Simulation summary

Crystal & Space group & System & Method & Remark & Result & lab value \\
\hline
rhombohedral C1 Y5 & R$\bar{3}$m, no. 166 & - & DFT (PBEsol) & - & DOS within ~0.4 eV of E$_{F}$ 1.166 states/eV per atom & - \\
tetragonal Co2 Ge1 Hf1 Si1 & I4mm, no. 107 & superlattice, 3/3 stacking & BEEF-vdW & - & DOS within ~0.4 eV of E$_{F}$ 0.641 states/eV per atom & - \\
monoclinic ordered Hf$_{0.5}$Ti$_{0.5}$V$_{3}$ & P2$_{1}$/m, no. 11 & superlattice, 2/2 stacking & r²SCAN+D3(BJ) & - & formation enthalpy 0.07 eV per atom & - \\
Ge2BiAsSe2 & P21/m & 2 + 2 superlattice & TM & doubtful: it includes the strain energy of another functional's geometry & formation enthalpy -0.09 eV per atom & - \\
Ca4Cu3Ag3Ga2 & R-3m & 1 + 1 superlattice & DFT (PBEsol) & - & mean atomic volume 19.1 A^3/atom & - \\
MoIr2Co & Ama2 & - & r2SCAN meta-GGA & - & magnetization M 0.34 Bohr magnetons per atom & - \\
2H-ScCuO$_{2}$ & P6$_{3}$/mmc, no. 194 & - & r2SCAN meta-GGA & - & mean atomic volume 12.8 A^3/atom & volume = 12.79 Å³/atom (250 K, diffraction) \\
Ca4CdPb2 & R-3m & - & MACE-MPA-0 (machine-learned potential) & - & formation enthalpy -0.49 eV per atom & - \\
orthorhombic Co1 Mo1 Pt2 & Cmcm, no. 63 & - & SevenNet-l3i5 (machine-learned potential) & - & formation enthalpy -0.28 eV per atom & - \\
hexagonal Cr3 N1 & P6$_{3}$22, no. 182 & - & MACE-MPA-0 (machine-learned potential) & - & formation enthalpy -0.26 eV per atom & - \\
rhombohedral Au1 Ba4 Cu1 Pt2 & R3m, no. 160 & superlattice, 1/1 stacking & DFT (PBEsol) & - & DOS within ~0.4 eV of E$_{F}$ 0.723 states/eV per atom & - \\
tetragonal ordered ReSTe$_{0.5}$Se$_{0.5}$ & P$\bar{4}$m2, no. 115 & superlattice, 2/2 stacking & DFT (PBEsol) & - & formation enthalpy -0.47 eV per atom & - \\
hexagonal Bi1 In1 Mn1 Zr6 & P$\bar{6}$, no. 174 & - & r2SCAN meta-GGA & - & formation enthalpy -0.25 eV per atom & - \\
orthorhombic ordered Cr$_{2}$FeAl$_{0.5}$Ga$_{0.5}$ & Pmmm, no. 47 & superlattice, 1/1 stacking & r2SCAN meta-GGA & - & DOS within ~0.4 eV of E$_{F}$ 0.723 states/eV per atom & - \\
tetragonal ordered HfTa$_{0.5}$Nb$_{0.5}$Mn$_{2}$ & P4/mmm, no. 123 & superlattice, 1/1 stacking & DFT (PBEsol) & - & optical reflectance for 589 nm light 60.62 %; 193 nm refractive index 1.248 & - \\
orthorhombic C2 Nb1 V1 & Pmmn, no. 59 & superlattice, 4/4 stacking & rMS-RPBEl & - & DOS within ~0.4 eV of E$_{F}$ 0.497 states/eV per atom & - \\
cubic Al1 Co1 Ni1 Ta1 & F$\bar{4}$3m, no. 216 & superlattice, 1/1 stacking & EAM (force field) & - & shear modulus (VRH average) 22.52 GPa; modulus of elasticity (Hill average) 63.93 GPa; frequency of the highest optical mode at Γ in the computed cell 275.5 cm⁻¹; Poisson's ratio from the Hill-averaged bulk and shear moduli 0.419; longitudinal sound velocity v$_{l}$ (polycrystalline) 4.053 km s⁻¹; polycrystalline transverse sound velocity 1.512 km s⁻¹ & - \\
CsSrSb & P4/nmm & - & WC & - & calculated band gap E$_{g}$ 1.21 eV & - \\
hexagonal As4 Cr1 Mo1 & P$\bar{6}$m2, no. 187 & superlattice, 1/1 stacking & RPA@r²SCAN & - & formation enthalpy -0.11 eV per atom & - \\
orthorhombic Co6 Fe1 Ga4 Mn1 & Cmmm, no. 65 & superlattice, 1/1 stacking & WC & - & magnetization M 0.80 Bohr magnetons per atom & - \\
Br1 Lu1 O1 & - & two-dimensional (2D) nanosheet, bilayer, 180° twist, Br on top of O & SevenNet-l3i5+D3(BJ) (machine-learned potential) & - & bilayer E$_{bind}$ per unit area 0.267 J/m2 & - \\
tetragonal Fe1 Ni1 Rh2 Zr8 & P42$_{1}$2, no. 90 & superlattice, 2/2 stacking & DFT-LDA & - & DOS within ~0.4 eV of E$_{F}$ 1.215 states/eV per atom & - \\
rhombohedral Cr1 Mo1 O4 & R3m, no. 160 & superlattice, 1/1 stacking & DFT-LDA & - & DOS within ~0.4 eV of E$_{F}$ 0.135 states/eV per atom & - \\
tetragonal Ge1 S2 & I$\bar{4}$2d, no. 122 & - & r2SCAN meta-GGA & - & mean atomic volume 24.1 A^3/atom & volume = 22.88 Å³/atom (diffraction) \\
tetragonal Co4 Ga1 Mn2 Si1 & P4/nmm, no. 129 & superlattice, 2/2 stacking & r2SCAN meta-GGA & doubtful: it includes the strain energy of another functional's geometry & formation enthalpy -0.39 eV per atom & - \\
MgCdTe2 & P4/mmm & 1 + 1 superlattice & TPSS & - & DOS within ~0.4 eV of E$_{F}$ 0.319 states/eV per atom & - \\
CsGdS2 & R-3m & - & HSE06 hybrid DFT & - & max. atomic spin moment m$_{s}$ 7.015 Bohr magnetons & - \\
La4Pd4CuAg & Pmmm & 1 + 1 superlattice & r2SCAN meta-GGA & - & formation enthalpy -0.66 eV per atom & - \\
tetragonal Au1 Cd1 Sc1 & P4/mmm, no. 123 & - & WC & - & DOS within ~0.4 eV of E$_{F}$ 0.550 states/eV per atom & - \\
Ti2Cu5Ni5 & Pmma & 2 + 2 superlattice & MACE-MPA-0 (machine-learned potential) & - & mean atomic volume 12.1 A^3/atom & - \\
hexagonal Au1 B2 & P6/mmm, no. 191 & - & TPSS & - & calculated band gap E$_{g}$ 0.00 eV & - \\
BaLiCuO2 & P-4m2 & 2 + 2 superlattice & r2SCAN meta-GGA & - & electron effective mass m* 0.49 m_0 & - \\